alpha-YSF (space group P4/nmm) / r²SCAN / shear modulus μ: 61 GPa / Young's modulus: 155 GPa
NaCl-type gadolinium arsenide / r²SCAN / bulk modulus B: 78 GPa
Tl3AlF6 (thallium hexafluoroaluminate) (space group R-3m) / PBE / V/N: 19 Å³/atom
ordered TlIn0.5Ga0.5Te2 (space group I-42m) / r²SCAN+rVV10 / crystal density: 7.21 g cm⁻³ / energy above the convex hull of competing phases: 3 meV atom⁻¹ / cohesive energy: 3.01 eV/atom
VCr2Si6 (space group C222) / r²SCAN / bulk modulus B: 203 GPa
CoSO3·H2O (space group P21/c) / r²SCAN+rVV10 / formation energy from the elements: -1.2 eV/atom
NaEu2SbO6 (space group R3) / r²SCAN / magnetization M: 1.2 μB per atom
Th3Fe4Si4 (space group I4/mmm) / r²SCAN / formation energy from the elements: -0.5 eV/atom
Be2BPN4 (space group Pmn21) / HSE06 / calculated minimum direct energy gap: 6.65 eV
CsNaH2 (space group Cmcm) / r²SCAN / shear modulus μ: 8 GPa / Young's modulus: 20 GPa
KInI2 (space group R-3m) / r²SCAN+rVV10 / crystal density: 3.99 g cm⁻³ / energy above the convex hull of competing phases: 44 meV atom⁻¹ / cohesive energy: 2.68 eV/atom
CoNi2 (space group Immm) / r²SCAN / formation energy from the elements: 0.0 eV/atom
LaRhSn (space group P-62m) / PBE / magnetization M: 0.0 μB per atom
α-NaOH (space group Cmcm) / HSE06 / calculated minimum direct energy gap: 4.81 eV
CsMgAs (space group P63/mmc) / HSEsol / calculated bandgap energy: 1.3 eV
ZrTa3Nb2N3 (space group Cm) / PBE / formation energy from the elements: -1.0 eV/atom
Lu13Ni6 (space group Im-3) / r²SCAN / magnetization M: 0.1 μB per atom
UAuAl (space group Pnma) / r²SCAN / formation energy from the elements: -0.4 eV/atom
RbK2ScF6 (space group Fm-3m) / r²SCAN / formation energy from the elements: -3.5 eV/atom
Li2ThHg (space group Fm-3m) / r²SCAN / crystal density: 9.11 g cm⁻³ / cohesive energy: 2.43 eV/atom / density of states at the Fermi level: 0.243 per eV per atom
NbMoO3Br5 (space group P1), NSP calculation / vdW-DF3-opt2 / formation energy from the elements: -1.4 eV/atom
V2FePt3 (space group P2/c) / r²SCAN / formation energy from the elements: -0.6 eV/atom
BaAl2Se4 (space group Cccm) / r²SCAN / V/N: 29 Å³/atom
spinel zinc chromite / r²SCAN+U / V/N: 10 Å³/atom [observed: volume 10.32 Å³/atom (298 K, diffraction)]